Calculated properties

ordered Ba$_{0.5}$Sr$_{0.5}$RuRhAs$_{2}$ (space group P$\bar{4}$m2, #115), (001) slab by DFT (r2SCAN) → work function φ 1.54 eV
SnNbS$_{2}$ (space group R$\bar{3}$m, #166), (0001) slab by r2SCAN+rVV10 → surface energy σ 0.24 J/m²
CaYAlO$_{4}$ (space group I4mm, #107) by G0W0@r2SCAN → calculated G₀W₀ gap 6.09 eV
chalcopyrite LiGaSe$_{2}$ by r2SCAN+rVV10 → crystal density 4.24 g/cm3, formation energy with respect to competing phases -75 meV atom⁻¹, cohesive energy 3.56 eV atom⁻¹ [expt.: LiGaSe2 (Pna21): density = 4.24 g/cm³ (single crystal, calculated from X-ray cell)]
SrGe$_{2}$ (space group I4$_{1}$/amd, #141) by DFT (r2SCAN) → formation energy -0.53 eV atom⁻¹
KCa2YTe4 (space group Cmmm) by hybrid DFT (HSE06) → calculated smallest direct gap 2.11 eV, calculated SOC-corrected band gap 1.82 eV
SrIn$_{2}$S$_{4}$ (space group I422, #97) by hybrid DFT (HSE06) → calculated smallest direct gap 3.35 eV
HfGa$_{2}$Al (space group I4/mmm, #139), (101) slab by DFT (r2SCAN) → surface energy σ 1.36 J/m²
Cs$_{12}$HfSiTe$_{2}$F$_{16}$ (space group Cmmm, #65), (110) slab by band alignment in G0W0 (on r2SCAN's bands) (remark: the crystal distorts in a learned potential) → ionisation potential of the most stable crystal face from one-shot GW 4.06 eV, electron affinity from one-shot GW -0.77 eV
SrZrO$_{3}$ (space group Pnma, #62) by hybrid DFT (HSE06) → calculated smallest direct gap 5.34 eV
Cs$_{2}$K$_{3}$Li$_{3}$BaMgNi$_{2}$As$_{4}$S$_{4}$ (space group P$\bar{1}$, #2) by DFT (r2SCAN) → calculated E$_{g}$ 0.55 eV
CdGa7Al7PbAs16 (space group C2) by hybrid DFT (HSE06) → magnetic moment 0.00 μ_B/atom
SrAg$_{2}$GeS$_{4}$ (space group I$\bar{4}$2m, #121), (001) slab by r2SCAN+rVV10 → surface energy σ 0.52 J/m²
NaCuHgHfO$_{4}$ (space group P$\bar{1}$, #2) by hybrid DFT (HSE06) → average volume per atom 14.5 Å3/atom
Ti2TcFe (space group P4/mmm) by DFT (r2SCAN) → average vacancy-set energy 2.40 eV
Hf$_{3}$TaC$_{4}$ (space group Pm$\bar{3}$m, #221) by DFT (r2SCAN) → crystal density 13.14 g/cm3, formation energy with respect to competing phases 18 meV atom⁻¹, Fermi-level density of states 0.17 per eV per atom
TlLaTiO$_{4}$ (space group P4/nmm, #129) by r2SCAN+rVV10 → calculated E$_{g}$ 2.68 eV
BiRuS (space group Pbca) by DFT (r2SCAN) → crystal density 9.73 g/cm3, formation energy with respect to competing phases -6 meV atom⁻¹, cohesive energy 4.20 eV atom⁻¹
HfCoGa$_{5}$ (space group P4/mmm, #123), (112) slab, spin-paired calculation by DFT (r2SCAN) → surface energy σ 1.05 J/m²
Al$_{3}$As$_{5}$O$_{12}$ (space group R3, #146), nitrogen substituting for oxygen (NO) by the study of a defect (r2SCAN, against HSE06's band edges) → defect formation energy (DFE) with E$_{F}$ at the center of the band gap, under defect-favoring growth conditions 1.53 eV
LaZn$_{2}$AlSi (space group Imm2, #44) by r2SCAN+rVV10 → average volume per atom 18.9 Å3/atom
PtGa (space group P6$_{3}$/mmc, #194), (10$\bar{1}$0) slab by DFT (r2SCAN) → work function φ 4.48 eV
Y$_{5}$Ga$_{4}$ (space group Pnma, #62) by DFT (r2SCAN) → average volume per atom 24.9 Å3/atom
Y$_{3}$Cu$_{2}$Al$_{9}$ (space group Immm, #71) by DFT (r2SCAN) → formation energy -0.46 eV atom⁻¹
RhBi$_{2}$ (space group P31m, #157) by DFT (r2SCAN) → average volume per atom 26.0 Å3/atom [expt.: RhBi2 (P21/c): volume = 24.14 Å³/atom (diffraction)]
BaHgS$_{2}$ (space group Pa$\bar{3}$, #205), neutral missing mercury atom (VHg), μ_Hg at the Hg-rich limit by r2SCAN+rVV10 → formation enthalpy 3.11 eV
Sr$_{7}$PtSn$_{8}$O$_{24}$ (space group P1, #1) by r2SCANh → crystal density 6.79 g/cm3, formation energy with respect to competing phases 91 meV atom⁻¹
Yb$_{2}$ScTaO$_{6}$ (space group P$\bar{1}$, #2) by DFT (r2SCAN) → magnetic moment 0.00 μ_B/atom
ordered MgTe$_{0.2}$Se$_{0.6}$S$_{0.2}$ (space group P2$_{1}$, #4), (001) slab by DFT (r2SCAN) → surface energy σ 0.48 J/m²
La3N4H3 (space group P2/m) by DFT (r2SCAN) → formation energy -1.07 eV atom⁻¹
Pd$_{16}$Se$_{7}$ (space group I$\bar{4}$3m, #217), (110) slab by RPBE → RPBE ΔE$_{ads}$(*C) 2.70 eV
TaNbC (space group Pnma, #62) by DFT (r2SCAN) → average volume per atom 13.9 Å3/atom